r2SCAN predicts that IrMnO4 [P2/m, No. 10] (+1% (100) biaxial strain) (remark: doubtful) has a computed band gap Eg of 0.00 eV. WC predicts that LaYFe2CSi2 [Cm] has a computed band gap Eg of 0.00 eV. HSE06 gives In4SeS2 [R-3m, No. 166] (lattice parameters set to Bi4SeS2 values) a computed band gap Eg of 0.00 eV. r2SCAN predicts that C4N5S3 [P-1, No. 2] (-1% (100) biaxial strain) has a computed band gap Eg of 0.00 eV. DD-RSH-CAM gives YAgTe2 [C2/m] a computed band gap Eg of 1.67 eV. ωB97X predicts that C4H7BrINTe2 [Cc] has a computed band gap Eg of 7.28 eV. r2SCAN+D3(BJ) gives 3R-TaS2 [R3m] (+0.5% biaxial strain in the (0001) plane) a computed band gap Eg of 0.00 eV. HSE06+D3(BJ) predicts that Si6H16O4P2 [P-1, No. 2] has a computed band gap Eg of 4.52 eV. HSE06 predicts that Ni2Ag2In5Bi [P3m1] has a computed band gap Eg of 0.00 eV. HISS gives Zn5Pb2S7 [R3m, No. 160] a computed band gap Eg of 0.79 eV. LDA predicts that elpasolite caesium silver bismuth bromide (-1.2% (001) biaxial strain) has a computed band gap Eg of 0.92 eV. In experiments on unstrained Cs2AgBiBr6 (double perovskite, Fm-3m), the band gap is 2.19 eV. HSE06 predicts that pyrite-type platinum dinitride (+0.8% (001) biaxial strain) has a computed band gap Eg of 2.51 eV. ωB97X gives C6H17AsN2O5 [P-1, No. 2] a computed band gap Eg of 10.36 eV. PBEsol+DMFT predicts that TiWB2 [Amm2] has a computed band gap Eg of 0.00 eV. PBEsol predicts that Ga2In2P2AsSb [C2, No. 5] has a computed band gap Eg of 0.17 eV. LDA gives Tl2MnSiSe4 [I-42m] a computed band gap Eg of 0.41 eV. HSE06 gives Li2BaGeS4 [I-42m, No. 121] a computed band gap Eg of 3.16 eV. In the lab, Li2BaGeS4 (I-42m) shows a band gap of 3.66 eV (tetragonal). r2SCAN gives Cd3Be2S5 [Imm2] a computed band gap Eg of 2.33 eV. AM05+SOC gives Ga2NiCo2RhFe2 [P-4m2, No. 115] a computed band gap Eg of 0.00 eV. HSE06 predicts that AuPd5C2 [C2, No. 5] has a computed band gap Eg of 0.00 eV. HSEsol gives lanthanum orthoarsenate (LaAsO4) [I4_1/amd, No. 141] (-1% (001) biaxial strain) a computed band gap Eg of 5.96 eV. HSE06 predicts that PdCuPTe2 [Cmc21] has a computed band gap Eg of 0.00 eV. DSH predicts that cubic perovskite rubidium cadmium trichloride has a computed band gap Eg of 4.77 eV. r2SCAN gives Al2SrCa2As4 [C2/m, No. 12] a computed band gap Eg of 0.31 eV. r2SCAN+D3(BJ) gives Nb2Pt3S4Se6 [P3m1] (on the lattice of V2Pt3S4Se6) a computed band gap Eg of 0.00 eV. WC predicts that ramsdellite titanium(IV) oxide (+1.2% axial strain in the [001] direction) has a computed band gap Eg of 2.53 eV. When unstrained TiO2 (anatase, I41/amd) is measured, the band gap is 3.2 eV (bulk). optB88-vdW predicts that C8H6O2 [P2_1/c, No. 14] has a computed band gap Eg of 2.76 eV. PBEsol predicts that CuLa4O7 [C2/m, No. 12] (-1.6% axial strain in the [100] direction) has a computed band gap Eg of 0.00 eV. M06-2X gives Ruddlesden–Popper Ti3Sr4O10 a computed band gap Eg of 6.78 eV. Experiment gives Ti3Sr4O10 (I4/mmm) a band gap of 3.39 eV (film, 49.3 nm, in the basal plane, ellipsometry and reflectivity). PBEsol+DMFT predicts that CuCo7 [Fm-3m, No. 225] (lattice parameters set to Pd7Cu values) has a computed band gap Eg of 0.00 eV. SOGGA predicts that Pt4GeSe5 [R-3m, No. 166] has a computed band gap Eg of 0.00 eV. mBEEF predicts that AuNaCaGeS4 [C2, No. 5] ((010)-plane biaxial strain: -4.5%, cell clamped out of plane) has a computed band gap Eg of 2.03 eV.